Ti5Ga2 (No. 11) by PBEsol -> average volume per atom 15.8 Å³ per atom
TaTeCl3 (No. 13), Sb_Te by the study of a defect (r2SCAN+rVV10, against HSE06's band edges) -> E_form (mid-gap Fermi level, growth conditions favoring the defect) 1.09 eV
Cs2WO(O2)F4 (No. 1) by HSE06 -> calculated minimum vertical gap between the valence and conduction bands 5.02 eV, calculated band gap with SOC 4.88 eV
Al7Sb3Te7 (R3) by r2SCAN+rVV10 -> net magnetic moment μ 0.00 μ_B/atom
LuAM(20-1) (No. 14) by r2SCAN -> surface formation energy 1.39 J m-2
AuP5O13 (No. 9) by r2SCAN+rVV10 -> net magnetic moment μ 0.00 μ_B/atom
Ta6Au5C4 (R-3m) by r2SCAN -> density ρ 16.31 g/cm^3, formation energy ΔE_cp relative to the most competing phases 21 meV/atom, cohesive energy 6.81 eV/atom, Fermi-level density of states 0.43 per eV per atom
MgZrN2 (I41/amd) by PBEsol -> shear modulus 139 GPa, Young's modulus of elasticity 338 GPa
Ta2NbO4(PO4)2F (No. 14) by HSE06 -> calculated energy band gap 4.29 eV
Ba2ScZrO5F (No. 99) by HSE06 -> calculated energy band gap 4.44 eV
Pb2Si23O47(O2) (No. 1) by HSE06 -> calculated energy band gap 5.36 eV
Ca2Y4NiGaGe4 (No. 11) by r2SCAN -> shear modulus 48 GPa, Young's modulus of elasticity 117 GPa
ThMgPN (No. 129) by HSE06 -> E_form -1.41 eV/atom
VCoGe (Pnma) by r2SCAN -> average volume per atom 13.0 Å³ per atom
NaBi4S7(0001) (No. 164) by r2SCAN+rVV10 -> surface formation energy 0.16 J m-2
Li4Sc3Zr7Ir8Cu3Sn6Sb4 (No. 8) by r2SCAN -> calculated energy band gap 0.37 eV
NiPt2Te2 (No. 166) by r2SCAN -> density ρ 12.29 g/cm^3, formation energy ΔE_cp relative to the most competing phases 103 meV/atom, cohesive energy 4.33 eV/atom, Fermi-level density of states 0.43 per eV per atom
Hf2Nb3Al2Si2(101) (No. 62) by r2SCAN (remark: on (101), next to Hf and Nb) -> ΔE‡_diss from CH4(g) (r²SCAN) 0.18 eV, r2SCAN CH4* dissociation barrier 0.51 eV, r2SCAN TS energy for CH4 dissociation relative to the gas-phase molecule and clean surface 0.18 eV
RbNa2Th6Mg8P8N6H (No. 156) by HSE06 -> calculated energy band gap 0.37 eV
YCu3I6 (No. 163) by r2SCAN -> bulk modulus 9 GPa
Si2SeS3 (I41/acd) by the study of doping limits (r2SCAN, against HSE06's band edges) -> n-type Fermi-level limit below E_C -0.52 eV
LiTi3Cu2 (P4/nmm) by r2SCAN+rVV10 -> calculated energy band gap 0.00 eV
Zr2O (No. 194) by r2SCAN -> bulk modulus 164 GPa
AlSb (P42/mnm) by HSE06 -> calculated minimum vertical gap between the valence and conduction bands 1.56 eV, calculated band gap with SOC 1.12 eV; vs lab value: AlSb (F-43m): band gap = 1.65 eV (indirect); AlSb (zincblende, F-43m): smallest direct gap = 2.3 eV (0 K, at zone centre)
Li3SbO4 (P2/c) by r2SCAN -> average volume per atom 9.4 Å³ per atom; vs lab value: volume = 9.49 Å³/atom (293 K, diffraction)
NaLaGd6Zr2N10 (No. 187) by r2SCAN -> density ρ 7.97 g/cm^3, cohesive energy 6.08 eV/atom
MgScHfN3 (No. 151), Va_N (q = 0), in the nitrogen-rich limit by r2SCAN -> energy of formation 3.68 eV
GaGe11F24 (No. 1) by r2SCAN+D4 -> net magnetic moment μ 0.00 μ_B/atom
molybdenum trioxide (No. 159) by r2SCAN+U -> density ρ 4.79 g/cm^3, formation energy ΔE_cp relative to the most competing phases 40 meV/atom; vs lab value: MoO3 (Pnma): density = 4.7 g/cm³ (given as relative density)
Na2HfGeO5 (No. 14) by r2SCAN+rVV10 -> net magnetic moment μ 0.00 μ_B/atom
Y3O3(OH)Se (No. 166) by G₀W₀@r2SCAN -> calculated G₀W₀ quasiparticle band gap 3.99 eV
Ta2Nb2Si2C3 (No. 194) by r2SCAN -> E_form -0.51 eV/atom